When the Ir-Sn compound Ir3Sn (I4/mmm) is calculated with DFT-r2SCAN, the magnetic moment per atom is 0.00 μB/atom.
When FeNbF6 (iron niobium fluoride) (P-1) is calculated with r2SCAN+U, the theoretical density is 3.82 g/cm³ and the ΔE vs. competing phases is 2 meV/atom.
We ran r2SCAN+rVV10 on HgBrCl (P212121) and found that its volume is 30.1 Å³/atom.
When Mg3Mn4O8 (magnesium manganese oxide) (R-3m) is calculated with r2SCAN+U, the theoretical density is 4.41 g/cm³ and the ΔE vs. competing phases is 41 meV/atom.
We ran DFT-PBE on TaWTe (tantalum tungsten telluride) (P4/nmm) and found that its formation energy from the elements is -0.04 eV per atom.
We ran DFT-r2SCAN on TcNiSi (technetium nickel silicide) (Pnma) and found that its ΔE vs. competing phases is 35 meV/atom and its N(E_F) is 0.60 per eV per atom.
Experiment gives CuS0.5O2.5 (alloy, C2/m) a saturation moment per atom of 0.0575 μB (along b, 1.5 K, neutron diffraction). We ran DFT-r2SCAN on Cu2O(SO4) (Fddd) and found that its magnetic moment per atom is 0.00 μB/atom.
When ScFe3C2 (scandium iron carbide) (P6/mmm) is calculated with DFT-r2SCAN (remark: the magnetic order is undecided), the magnetic moment per atom is 0.43 μB/atom.
When Lu11Ag9F42 (lutetium silver fluoride) (P-6) is calculated with DFT-HSE06, the calculated smallest valence-to-conduction band separation at the same k-point is 4.61 eV, the theoretical density is 7.73 g/cm³ and the ΔE vs. competing phases is 21 meV/atom.
When BaZn2Si2 (I4/mmm) is calculated with r2SCAN+rVV10, the calculated E_gap is 0.00 eV.
When the Sr-La-Hg compound SrLa2Hg6 (P6/mmm) is calculated with DFT-r2SCAN, the bulk elastic modulus is 52 GPa.
When KCrO2 (potassium chromium oxide) (P63/mmc) is calculated with DFT-PBE, the theoretical density is 4.18 g/cm³ and the cohesive energy (E_coh) is 4.57 eV per atom.
When Mg3Cr2O6 (magnesium chromium oxide) (C2/m) (double counting: following, kelvin: 600) is calculated with PBEsol+DMFT at 600 K, the mean long-time local moment on chromium in dynamical mean-field theory is 2.9 μ_B.
When CeThAsP (I41md) is calculated with DFT-r2SCAN, the theoretical density is 7.45 g/cm³, the ΔE vs. competing phases is 21 meV/atom, the cohesive energy (E_coh) is 5.77 eV per atom and the N(E_F) is 0.54 per eV per atom.
We ran DFT-r2SCAN on Ca3Sc5N7 (R3m) and found that its formation energy from the elements is -1.62 eV per atom.
We ran DFT-PBE on TiVSb (titanium vanadium antimonide) (P-3m1) and found that its theoretical density is 7.02 g/cm³, its cohesive energy (E_coh) is 4.64 eV per atom and its N(E_F) is 0.88 per eV per atom.